Mn1 Rb1 Sb1 in P4/nmm by PBEsol (remark: not the ground state) => density 4.773 g/cm³, mean distance to the nearest neighbour 3.017 Å, lattice constant a 4.634 Å, lattice constant c 8.494 Å, mean distance from the Sb site to its 4 nearest neighbours 2.724 Å; vs expt.: a = 4.733, c = 8.464 Å (diffraction)
C1 Ga1 Ti3 in Pm-3m, under biaxial strain of +3% in the (001) plane by r²SCAN => density 5.007 g/cm³, mean distance to the nearest neighbour 2.265 Å, shortest distance from Ti to its first shell of neighbours 2.049 Å, longest distance from Ti to its first shell of neighbours 2.135 Å, strain normal to the (001) plane -1.166 %